[PBEsol] cubic perovskite cesium magnesium trichloride in Pm3̄m, no. 221: ΔHf = -2.01 eV/atom
[r²SCAN+rVV10] ScSbS2F2 in Pmn21: computed energy gap = 2.66 eV
[r2SCAN] Hf2Zr4TiVN4 in Imm2: ΔHf = -1.29 eV/atom
[r2SCAN] Zn₅S₃SeTe in R3m, no. 160, (101̄0) biaxial strain, ε = +1.5%: computed energy gap = 0.53 eV
[SevenNet-0 (machine-learned potential)] Co₂CsP₂ in I4/mmm, no. 139: V/N = 20.3 A^3/atom
[mTASK] TlVF₃ in Pm3̄m, no. 221: average electron effective mass = 0.51 m₀
[HSE06] LiFeI4 in I-4: computed energy gap = 2.51 eV
[HSE06] scheelite-type calcium molybdate in I4₁/a, no. 88: ΔHf = -2.59 eV/atom; vs experiment: formation enthalpy = -1541.4 kJ/mol (single crystal, 298 K)
[HSE06] SnGe3Si6 in R3m: computed energy gap = 0.64 eV
[evGW@r²SCAN] 2H-tungsten diselenide, (0001) biaxial strain, ε = +4.5%: computed energy gap = 0.91 eV; vs experiment: unstrained WSe2 (2H, P63/mmc): band gap = 1.3 eV (time-resolved ARPES)
[HSE06] Hg₄CdSeTe₄ in R3m, no. 160, +4.5% (112̄0) biaxial strain, out-of-plane dimension fixed: computed energy gap = 0.00 eV
[r2SCAN] Zn₂RuY₃ in P4/mmm, no. 123: computed energy gap = 0.00 eV
[SevenNet-l3i5 (machine-learned potential)] La₄Ba₃Se₉ in R3, no. 146: G_Hill = 10.71 GPa, isotropic Young's modulus in the Voigt–Reuss–Hill (VRH) scheme = 29.45 GPa, elastic stiffness coefficient c11 = 50.26 GPa, elastic stiffness coefficient c12 = 37.54 GPa, elastic stiffness coefficient c13 = 27.68 GPa, elastic stiffness coefficient c33 = 66.62 GPa
[HSEsol] Zn₂HgMg₂Se₅ in R3m, no. 160: computed minimum direct band gap = 1.367 eV
[r2SCAN] strontium titanium oxide (SrTiO₃) in P2₁/m, no. 11, uniaxial [001] strain of +3%: d_max from Ti to its first coordination shell = 2.029 Å
[HSE06] SnAgY₂ in Fm3̄m, no. 225: density of states N(E) averaged over approximately EF ± 0.2 eV = 0.593 states/eV per atom, Fermi-surface average of vF = 3.701 10⁵ m/s
[r2SCAN] Sn₂Ti₃HfC₆ in P3m1, no. 156: ΔHf = 0.00 eV/atom
[PBEsol] NbTa₂LiO₈ in Cm, no. 8: K0 = 126 GPa
[r2SCAN] BaPdGe3 in I4mm, -1% uniaxial strain along [110]: density of states N(E) averaged over approximately EF ± 0.2 eV = 0.382 states/eV per atom, strain energy = 0.652 meV atom⁻¹, uniaxial tensile stress (negative in compression) = -0.916 GPa
[PBEsol] Al₂HgTe₄ in I4̄, no. 82 (remark: doubtful): average electron effective mass = 0.27 m₀
[HSE06] PdSbAs in Pmn2₁, no. 31: lowest optical-branch frequency at the BZ center (negative for an imaginary mode) = 83.20 1/cm
[MS-B86bl] Co₃V₂ in I4/mmm, no. 139, external pressure of 16 GPa: computed energy gap = 0.00 eV
[HSE06] CdZnHgMgTe₄ in Cm, no. 8, (010) biaxial strain, ε = -1%: V/N = 33.0 A^3/atom
[PBEsol] Nb₂Ti₂CN₃ in Amm2, no. 38 (remark: without LO-TO splitting): highest Γ-point phonon frequency = 621 1/cm